Simulation summary

* RhPt₂Zn₄ intermetallic (#139), neutral Rh antisite on the Zn site, pure-element reservoirs, 28-atom supercell: HSE06 (remark: doubtful: it includes the strain energy of another functional's geometry) energy of formation 1.7 eV
* ordered Mg₀.₂₅Cd₀.₇₅S₀.₂₅Se₀.₇₅(010) surface (#8), 8.5 Å thick layer: HSEsol (remark: doubtful: it includes the strain energy of another functional's geometry) specific surface energy 0.4 J/m²
* Ti4MoIr5 (P4/mmm): r²SCAN computed bandgap energy 0.0 eV
* triclinic niobium trisulphide, Cr-on-Nb substitution (site 1 of 2), 1 out of 8: r²SCAN computed largest spacing between adjacent energy levels near the Fermi level 0.574 eV, computed HOMO-LUMO gap 0.574 eV [expt.: undoped NbS3 (P-1): band gap 1.0 eV (photoconduction edge)]
* Ni₅Al₃ intermetallic (#55), (100) surface, 7.4 Å thick layer: PBEsol density of states N(E) averaged over approximately E_F ± 0.2 eV 0.587 states/eV per atom
* Mo3Zn2N (P4132), P substituting for N, 1 in 4: HSE06 (remark: doubtful: it includes the strain energy of another functional's geometry) substitution energy 0.9 eV
* tetragonal WO3 (P4/ncc), Bi substituting for W, 1 in 8: PBEsol cell parameter a 5.360 Å, c-axis lattice parameter 7.790 Å, mean dopant-site bond length (CN = 6) 2.061 Å, change in average atomic volume 0.364 %
* cobalt gallium selenide Co₄GaSe₈ (#216), (001) surface, 5.0 Å thick layer: HSEsol density of states N(E) averaged over approximately E_F ± 0.2 eV 0.386 states/eV per atom
* neptunium (Np) (#129), (100) surface, 4.6 Å thick layer: HSE06 work function Φ 3.5 eV
* Ti2Co7 (Fmmm): PBEsol (remark: without LO-TO splitting) ω_max(Γ) 422 1/cm
* K2PdS2 (Immm), (100) surface, 5.4 Å film: HISS work function Φ 2.5 eV
* β-dibarium titanate, Ga-on-Ti substitution, 1 out of 4: r2SCAN+rVV10 net spin magnetic moment per cell 1 Bohr magnetons, maximum local spin moment 0.656 Bohr magnetons
* CaAgGe2 (P21/m), (010) surface, 6.4 Å film: PBEsol density of states N(E) averaged over approximately E_F ± 0.2 eV 0.344 states/eV per atom
* HgBi₂ intermetallic (#164), (10-10) surface, 11.7 Å thick layer: v2-sregTM density of states N(E) averaged over approximately E_F ± 0.2 eV 0.515 states/eV per atom
* lanthanum zinc silicide LaZn₃Si (#107), (100) surface, 6.2 Å thick layer: HSE06 density of states N(E) averaged over approximately E_F ± 0.2 eV 0.366 states/eV per atom
* PdCu₄ intermetallic (#84), Li-on-Cu substitution (site 2 of 4), 1 out of 32: PET-MAD-S 1.6 (machine-learned potential) substitution energy -0.5 eV